Calculated properties

1. Sc$_{3}$Hf$_{3}$Os$_{4}$Ir$_{2}$ (space group #164): r²SCAN resistivity at 300 K 2.5 μΩ cm
2. In$_{3}$GeO$_{6}$ (space group #36): r²SCAN resistivity at 300 K 31.6 μΩ cm
3. TbBeGe (space group #194): r²SCAN resistivity at 300 K 20.4 μΩ cm
4. CaC$_{6}$ (space group #191): r²SCAN resistivity at 300 K 24.4 μΩ cm [experiment: CaC6 (R-3m): resistivity 46 μΩ cm (in the basal plane, 300 K, dc four-probe)]
5. Ta9W (space group Cmmm): PBEsol resistivity at 300 K 15.5 μΩ cm
6. KZr$_{5}$N$_{6}$ (space group #187): r²SCAN resistivity at 300 K 134.3 μΩ cm
7. ScV$_{3}$B$_{8}$ (space group #191): r²SCAN resistivity at 300 K 12.2 μΩ cm
8. MgHf3B4C2 (space group R-3m): PBEsol resistivity at 300 K 17.3 μΩ cm
9. Mg2PbN (space group R-3m): r²SCAN resistivity at 300 K 27.1 μΩ cm
10. TiVPt$_{4}$ (space group #47): r²SCAN resistivity at 300 K 18.7 μΩ cm
11. Na$_{4}$Pd$_{2}$O (space group #15): PBEsol resistivity at 300 K 27.9 μΩ cm
12. TiMo$_{2}$C$_{2}$ (space group #166): r²SCAN resistivity at 300 K 23.6 μΩ cm
13. In$_{3}$SnO$_{6}$ (space group #148): r²SCAN resistivity at 300 K 16.9 μΩ cm
14. Sc$_{3}$S$_{4}$ (space group #65): PBEsol resistivity at 300 K 21.3 μΩ cm
15. Y2Au3Al5 (space group Ibam): r²SCAN resistivity at 300 K 27.1 μΩ cm
16. RhGa$_{5}$ (space group #140): r²SCAN resistivity at 300 K 66.5 μΩ cm
17. YCuSi$_{2}$ (space group #63): r²SCAN resistivity at 300 K 19.9 μΩ cm
18. HfGe (space group #63): r²SCAN resistivity at 300 K 26.6 μΩ cm [experiment: HfGe (Pnma): resistivity 160 μΩ cm (polycrystal, 293 K, four-probe)]
19. PdGa (space group P213): r²SCAN resistivity at 300 K 14.5 μΩ cm
20. Sr$_{2}$N (space group #166): PBEsol resistivity at 300 K 9.3 μΩ cm
21. Hf$_{2}$TiInB$_{4}$ (space group #187): r²SCAN resistivity at 300 K 20.3 μΩ cm
22. Ti$_{3}$Be$_{4}$C$_{5}$ (space group #166): r²SCAN resistivity at 300 K 15.0 μΩ cm
23. Na$_{3}$MgP (space group #129): PBEsol resistivity at 300 K 14.6 μΩ cm
24. CrB-type VB (space group Cmcm): r²SCAN resistivity at 300 K 10.1 μΩ cm [experiment: resistivity 35 μΩ cm (approximate)]
25. ScZr$_{4}$B$_{4}$C$_{3}$ (space group #164): r²SCAN resistivity at 300 K 21.0 μΩ cm
26. Li$_{2}$PdGa (space group #216): r²SCAN resistivity at 300 K 8.8 μΩ cm
27. Ho$_{3}$N$_{2}$ (space group #164): r²SCAN resistivity at 300 K 25.2 μΩ cm
28. TbNi2Al3 (space group P6/mmm): r²SCAN resistivity at 300 K 19.5 μΩ cm
29. KCaAu$_{10}$ (space group #47): r²SCAN resistivity at 300 K 13.3 μΩ cm
30. ZrCuAl$_{4}$ (space group #139): r²SCAN resistivity at 300 K 14.1 μΩ cm
31. SrCaMgPd$_{2}$ (space group #62): r²SCAN resistivity at 300 K 23.1 μΩ cm
32. Pd$_{5}$InAs (space group #123): PBEsol resistivity at 300 K 11.6 μΩ cm